Calculated properties

| Formula | Symmetry | Case | Method | Remark | Result | measured |
|---|---|---|---|---|---|---|
| nevskite (BiSe) | P-3m1, No. 164 | +0.75% uniaxial strain along [1-100] | GFN1-xTB (tight binding) | - | energy relative to the unstrained cell 0.237 meV/atom; uniaxial stress, positive in tension 0.389 GPa | - |
| Cs3RbF4 | Im-3m | - | DFT-LDA | doubtful | hole mass (harmonic mean over directions) 1.780 m_e | - |
| NiNbGe2 | P4/nmm | spins ferromagnetic | DFT-LDA | - | theoretical band gap 0.0 eV | - |
| Ti5FeZn4 | P4/mmm, No. 123 | - | DFT (PBEsol) | - | density of states within about 0.2 eV of the Fermi level 0.714 states/eV per atom; spin polarisation near the Fermi level 9.75 %; largest spin moment on one atom 0.462 μB; magnetocrystalline anisotropy (positive for an easy axis) -0.001 meV/atom; magnetocrystalline anisotropy per volume (positive for an easy axis) -0.011 MJ/m³; orbital moment of the most magnetic element 0.008 μB | - |
| C4H8N3O4P | P1 | - | HSE06+D3 | - | theoretical band gap 4.6 eV | - |
| NaAl2S3I | Cm, No. 8 | - | hybrid DFT (HSE06) | - | theoretical band gap 3.4 eV | - |
| InGa6As4Sb3 | Cm | - | PET-OMat-S (machine-learned potential) | - | shear modulus (Hill average) 30.68 GPa; Young's modulus (Hill average) 76.35 GPa; Poisson's ratio (Hill average) 0.244; Vickers hardness (empirical estimate) 4.633 GPa; longitudinal speed of sound in a polycrystal 4.162 km/s; transverse speed of sound in a polycrystal 2.422 km/s | - |
| Pt2CuAl | P2/m, No. 10 | +1% uniaxial strain along [001] | EAM (force field) | doubtful: it relaxed to a cell whose proportions differ from the given one's by over 8% | volume 14 Å³ per atom | - |
| BaVAsO6 | P-31m, No. 162 | - | DFT (PBEsol) | - | volume 14 Å³ per atom | - |
| Re3Pt12Co | P4/mmm, No. 123 | - | DFT (r2SCAN) | - | volume 15 Å³ per atom | - |
| CuMnO2 | P-1, No. 2 | +2% uniaxial strain along [100] | vdW-DF2 | - | mean electron mass 1.13 electron masses | - |
| VSeTe | P3m1 | - | hybrid DFT (HSE06) | - | net moment 0.5 μB per atom | - |
| ZnGaAsS | R3m, No. 160 | +1.6% biaxial strain in the (0001) plane, other dimensions held | DFT (PBEsol) | - | energy relative to the unstrained cell 4.785 meV/atom; mean in-plane stress, positive in tension 2.670 GPa | - |
| L12 Ni3Au | - | - | MACE-MPA-0 (machine-learned potential) | - | bulk modulus 173 GPa | - |
| Mg2PdAl | P4/mmm, No. 123 | -3.6% uniaxial strain along [100] | DFT (r2SCAN) | - | density of states within about 0.2 eV of the Fermi level 0.310 states/eV per atom; mean Fermi velocity 9.742 10⁵ m/s; energy relative to the unstrained cell 1.957 meV/atom; uniaxial stress, positive in tension -0.880 GPa | - |
| Zr2Ti2Fe2As3 | Ima2, No. 46 | - | DFT (r2SCAN) | - | density of states within about 0.4 eV of the Fermi level 0.598 states/eV per atom; energy relative to the Amm2 order 48.89 meV/atom | - |
| trigonal Se | P3121 | - | DFT (PBEsol) | - | mean electron mass 0.29 electron masses | - |
| AuHgF5 | C2/m, No. 12 | - | DFT (PBEsol) | - | energy of formation -1.1 eV per atom | - |
| cubic perovskite BaNbO3 | Pm-3m | -0.5% biaxial strain in the (111) plane | PBEsol+DMFT | - | largest lasting moment of a d shell in the paramagnet 0.194 μB; largest instantaneous moment of a d shell 1.488 μB; mass enhancement of the quasiparticles 1.237 | - |
| ordered BeS0.2Te0.8 | Imm2, No. 44 | - | GW (G0W0@r2SCAN) | - | theoretical band gap 2.6 eV | - |
| UFe3B2 | P6/mmm, No. 191 | +4.5% biaxial strain in the (0001) plane | DFT (r2SCAN) | - | strain normal to the (0001) plane -2.558 % | - |
| Y3TaSe7 | Cmcm, No. 63 | - | hybrid DFT (HSE06) | doubtful: it includes the strain energy of another functional's geometry | energy of formation -1.6 eV per atom | - |
| beta-MoSi2 | P6222 | - | DFT-LDA | - | volume 13 Å³ per atom | MoSi2 (I4/mmm): volume 13.42 Å³/atom (diffraction) |
| LiN3 | R-3m, No. 166 | - | GW (G0W0@r2SCAN) | - | theoretical band gap 7.2 eV | - |
| Fe14AlPb | Cmmm | on the lattice of Fe14AlGe | hybrid DFT (HSE06) | - | theoretical band gap 0.0 eV | - |
| MnRu3Al2 | P4/mmm, No. 123 | - | DFT (PBEsol) | not the ground state | bulk modulus 230 GPa | - |
| Hg5ZnSTe5 | P3m1, No. 156 | - | Stillinger-Weber (force field) | - | elastic constant C44 14.03 GPa; Poisson's ratio (Hill average) 0.346; longitudinal speed of sound in a polycrystal 2.998 km/s; transverse speed of sound in a polycrystal 1.453 km/s; elastic Debye temperature 154.5 K | - |
| Pb2MgSeTe2 | I4/mmm, No. 139 | - | DFT (PBEsol) | - | volume 30 Å³ per atom | - |
| InBiSb2S3Te3 | Cm, No. 8 | Cm order with 100% unlike pairs | DFT-LDA | - | hole mass (harmonic mean over directions) 0.305 m_e | - |
| MoBiF6 | R-3, No. 148 | - | MACE-MPA-0 (machine-learned potential) | - | elastic constant C44 25.98 GPa; Poisson's ratio (Hill average) 0.076; longitudinal speed of sound in a polycrystal 2.512 km/s; transverse speed of sound in a polycrystal 1.702 km/s; elastic Debye temperature 210.8 K | - |
| Ruddlesden-Popper Sr2TiO4 | I4/mmm | - | DFT (PBEsol) | - | hole mass (harmonic mean over directions) 1.456 m_e | - |
| C5FeO5 | C2/c, No. 15 | at 3 GPa | r2SCAN+D3(BJ) | - | lattice constant a 10.97 Å; lattice constant b 6.324 Å; lattice constant c 8.604 Å; density 2.304 g/cm³; mean distance to the nearest neighbour 1.198 Å; shortest distance from C to its first shell of neighbours 1.138 Å | C5FeO5 (C2/c): a = 11.71, b = 6.8, c = 9.28 Å (X-ray diffraction, on the paper's own axes) |